Hf2Se3 (space group R-3), S substituting for Se, 16.7% S by DFT (PBEsol) -> DOS near E_F (about ±0.4 eV) 0.397 states/eV per atom
Ti2SnN (space group P63/mmc), (11-20) surface, 6.3 Å film by r2SCAN+SOC (remark: doubtful: it includes the strain energy of another functional's geometry) -> surface formation energy 1.59 J m-2
ordered Zr2CSi0.5Sn0.5 (space group P-6m2), neutral V_C center, relative to the pure elements, supercell of 32 atoms by r2SCAN meta-GGA -> energy of formation 3.33 eV
Ba3As2Sb (space group P-62m) by PET-OMAD-S (machine-learned potential) -> E_f -1.01 eV atom⁻¹
Mo-Cr compound Mo4Cr3 (space group Cmmm) by HSE06 hybrid DFT -> DOS near E_F (about ±0.4 eV) 0.586 states/eV per atom
KScSeTe (space group R3m) by DFT-LDA -> hole effective mass (harmonic mean over directions) 0.308 m0
ordered Hf0.5Ti0.5O2 (space group I4_1md) by TPSS (remark: doubtful: it includes the strain energy of another functional's geometry) -> E_f -3.29 eV atom⁻¹; vs experiment: HfTiO4 (orthorhombic alpha-PbO2 type, disordered, Pbcn): formation enthalpy -2034 kJ/mol (powder, 298 K, oxide-melt solution calorimetry with tabulated oxide enthalpies)
Nb-Mo-W-Al compound Nb3MoWAl (space group Cm) by DFT-LDA (remark: doubtful: it includes the strain energy of another functional's geometry) -> alloy formation enthalpy from the C2/m parent compounds Mo4WAl and Nb4WAl 5.008 meV atom⁻¹
ordered Mg0.4Zn0.6S0.2Se0.8 (space group Imm2), (100) surface plane, 8.0 Å thick by DFT (PBEsol) -> electron affinity (EA) 3.69 eV
Sc-Nb-Co compound Sc4NbCo5 (space group P4/mmm), (110) surface plane, 8.7 Å thick by r2SCAN meta-GGA -> magnetization M 0.24 μB per atom
Cd3Sn2PbAs3Sb3 (space group Cm) by r2SCAN meta-GGA -> mean bond length at the Sn site for 4-fold coordination 2.796 Å, mean bond length at the Pb site for 4-fold coordination 2.886 Å
sodium oxide NaO3 (space group Imm2), (010) surface plane, 8.1 Å thick by r2SCAN meta-GGA -> mean distance to the closest neighbouring atom 1.577 Å, vertical distance between the film's topmost and bottommost nuclei 7.611 Å, minimum interatomic distance 1.311 Å
Pd-Ga-Al compound Pd2Ga2Al (space group P-3m1), (10-10) surface plane, 11.0 Å thick by r2SCAN meta-GGA -> mean distance to the closest neighbouring atom 2.510 Å, vertical distance between the film's topmost and bottommost nuclei 9.715 Å, minimum interatomic distance 2.459 Å
scandium zirconium nitride ScZrN2 (space group R-3m), O_N center, sublattice concentration 1/14 by DFT-LDA -> DOS near E_F (about ±0.4 eV) 0.247 states/eV per atom
molybdenum silicide Mo2Si (space group I4/mcm), Cr_Mo center, sublattice concentration 1/16 by DFT (PBEsol) -> substitutional energy 0.46 eV
Ni-Cu-In compound Ni4Cu3In3 (space group P-3m1) by r2SCAN-L -> DOS near E_F (about ±0.4 eV) 0.580 states/eV per atom
Sr-Mg-Cu compound SrMg3Cu8 (space group P3m1), Ni_Cu center (next to 6 Cu, 3 Mg and 3 Sr), sublattice concentration 1/24 by HSE06 hybrid DFT -> DOS near E_F (about ±0.4 eV) 0.269 states/eV per atom
weberite-type Y3TaO7 (space group C222_1) by r2SCAN meta-GGA -> incompressibility 147 GPa
Co-Ni-Ga compound Co5Ni2Ga (space group Amm2), Pb_Ga center, sublattice concentration 1/4 by DFT (PBEsol) (remark: doubtful) -> cell spin magnetic moment 33.59 Bohr magnetons
Ti-Co-Pd compound Ti2Co2Pd (space group P4/mbm), (101) surface plane, 9.3 Å thick by HSE12s -> WF 3.78 eV
silver gold cadmium oxide AgAuCdO4 (space group P-1) by DFT (PBEsol) (remark: doubtful) -> hole effective mass (harmonic mean over directions) 2.498 m0
ordered Mg0.5Cd0.5S (space group Pmc2_1), (010) surface plane, 21.1 Å thick by BEEF-vdW -> VBM depth below vacuum 6.62 eV
Mo-Cu compound MoCu (space group P4/mmm), Nb_Mo center, sublattice concentration 1/16 by DFT-LDA -> DOS near E_F (about ±0.4 eV) 0.678 states/eV per atom
Ru-Rh-Al compound Ru4RhAl5 (space group P4/m) by DFT (PBEsol) -> lowest ω_opt(Γ) (< 0 if imaginary) 135.3 cm^-1